crystal	space group	case	method	remark	volume [Å³/atom]	observed
BaAg2As2	I4/mmm, tetragonal	-	DFT-r2SCAN	-	24	volume = 23.02 Å³/atom (295 K, diffraction)
TaMnCoAl	F-43m, cubic	+0.8% (110) biaxial strain	GAM	-	13	-
tetraphosphorus nonasulfide (P4S9)	P21/c, monoclinic	-2% uniaxial deformation along [100]	PET-OMAD-S+D3(BJ) (machine-learned potential)	-	22	unstrained P4S9 (P21/c): volume = 25.03 Å³/atom (diffraction)
MgTi2O4	Cmcm, orthorhombic	+3% (001) biaxial strain	DFT-PBEsol	-	10	-
MgCd4S4Te	R3m, rhombohedral	+2.4% uniaxial deformation along [0001]	HISS	-	27	-
CoFe	P-3m1, trigonal	-	PET-OMat-S (machine-learned potential)	not the ground state	11	CoFe (Pm-3m): volume = 11.66 Å³/atom (diffraction)
ZnCdSeTe	P3m1, trigonal	-	PET-OMat-S (machine-learned potential)	-	30	-
Al6S2OSe6	Imm2, orthorhombic	-	DFT-HSE06	-	24	-
Zr4Ti4CdAg3	I4mm	-	SevenNet-l3i5 (machine-learned potential)	-	20	-
Hf3TiTa4Si4	Amm2	-2% uniaxial strain along [010]	PET-OMat-S (machine-learned potential)	-	17	-
Ti3NbC2N2	R3m	-4.5% uniaxial strain along [11-20]	DFT-PBEsol	-	10	-
YPtPO	P4/nmm, tetragonal	-	AM05	-	16	-
Ca3LaPd4	P4/mmm, tetragonal	-	DFT-r2SCAN	-	22	-
Cd6ZnTe7	R3m, rhombohedral	-	MACE-MPA-0 (machine-learned potential)	-	36	-
TaNbC2	P-6m2, hexagonal	at a pressure of 5 GPa	MACE-MPA-0 (machine-learned potential)	-	11	-
Na2MnI6	Fm-3m, cubic	-	DFT-r2SCAN	-	38	-
V4Ru3Co	P4/mmm, tetragonal	-	DFT-PBEsol	-	13	-
Pb5SnSe6	P-3m1, trigonal	-	GFN1-xTB (tight binding)	-	25	-
SrLa2SnO6	R-3	-	DFT-HSE06	-	16	-
Rb2BaZn2S4	P1, triclinic	-	PET-MAD-S 1.6 (machine-learned potential)	-	29	-
MnIr2Sn4	R-3m, rhombohedral	-	DFT-HSE06	not the ground state; doubtful: it relaxed to a cell whose proportions differ from the given one's by over 8%	20	-
Rb2LiCdF6	Fm-3m, cubic	-0.5% (001) biaxial strain	PET-MAD-S 1.6 (machine-learned potential)	-	15	-
Sc2In2As3F3	C2, monoclinic	-	DFT-r2SCAN	-	22	-
IrAl2	Fm-3m, cubic	-1% uniaxial deformation along [111]	DFT-PBEsol	-	17	-
Ca3Ga2O6	I4/mmm, tetragonal	-	LAK	-	13	-
CBrN	P4/nmm	at 1 GPa	HSE06+D3	-	22	-
PuIr3B2	P6/mmm, hexagonal	-	DFT-PBEsol	-	13	-
Ca4Mg2As2BiSb	Cm, monoclinic	-	LAK	-	29	-
arsenic(II) sulfide (AsS)	P63mc, hexagonal	-	DFT (LDA)	doubtful	23	AsS (P21/c): volume = 25.09 Å³/atom (293 K, diffraction)
K2O	R-3m	-	SevenNet-0 (machine-learned potential)	-	29	K2O (Fm-3m): volume = 22.22 Å³/atom (diffraction)
LuZrInAl	P4mm, tetragonal	-	DFT-PBEsol	-	21	-
Zr2V2SiGe	I4mm, tetragonal	-	DFT-r2SCAN	-	17	-